Calculated properties

At the MACE-MPA-0 (machine-learned potential) level, ordered In0.75Ga0.25Se (space group Cmmm) (uniaxial [001] strain of -1.5%) shows a ΔE vs. the undeformed cell of 0.781 meV per atom and a uniaxial stress (+ tensile, − compressive) of -0.657 GPa.
According to GFN1-xTB (tight binding), GeSi2N4 (space group Pm) ((001) biaxial strain, ε = +2.4%) has an electron effective mass of 0.81 m₀.
At the PET-OMat-S (machine-learned potential) level, Ru3W2 (space group R-3m) (remark: without LO-TO splitting) shows a highest Γ-point phonon frequency of 182 cm-1.
At the rev-vdW-DF2 level, α-diselenium dibromide (6 GPa) shows an a of 14.32 Å, a unit cell dimension b of 5.768 Å, a unit cell dimension c of 4.507 Å, a mass density of 5.669 g cm⁻³, an average nearest-neighbor distance of 2.443 Å and a d_min(Br–first shell) of 2.499 Å. In experiments on SeBr (Aea2), a = 14.069, b = 6.744, c = 5.309 Å (diffraction, on the paper's own axes).
At the PBEsol level, ordered CsCl0.5Br0.5 (space group P4/mmm) (remark: without LO-TO splitting) shows a highest Γ-point phonon frequency of 122 cm-1.
At the r²SCAN level, Fe2CaSi4O12 (space group C2) (remark: not the ground state) shows a net magnetic moment μ of 0.5 Bohr magnetons per atom.
According to HSE06@PBE, a free-standing 2D crystal of indium(II) selenide (InSe) (-0.75% in-plane biaxial strain) has a calculated energy band gap of 2.6 eV.
At the PBEsol level, WRuCN (space group P-6m2) (6 GPa) shows a calculated energy band gap of 0.0 eV.
At the SevenNet-0+D3(BJ) (machine-learned potential) level, MoCrS4 (space group P-6m2) (+2.4% biaxial strain in the (0001) plane) shows a mean atomic volume of 17 Å^3/atom.
According to PBE+U, MnCr5O12 (space group C2) has a net magnetic moment μ of 0.7 Bohr magnetons per atom.
According to PBEsol, manganese(II) titanate (MnTiO3) (space group Imma) (remark: not the ground state) has a net magnetic moment μ of 1.0 Bohr magnetons per atom.
At the LDA level, Zn6Te5S (space group P31m) shows a mean atomic volume of 26 Å^3/atom.
At the PBEsol level, Zn2Mg2OF6 (space group Pmmn) shows a harmonic average of the effective mass of holes over crystal directions of 2.801 m₀.
According to r²SCAN, PdCoGe (space group P4/nmm) (in the IrPdGe lattice) has an average nearest-neighbor distance of 2.479 Å and an average distance from the Co site to its 12 nearest neighbors of 2.720 Å.
At the HSE06 level, SnTiBa2O6 (space group P4/mmm) (uniaxial [110] strain of +3%) shows a calculated energy band gap of 3.2 eV.
At the PBE level, cubic perovskite BZO (3 GPa) (remark: doubtful) shows a harmonic average of the effective mass of holes over crystal directions of 1.196 m₀.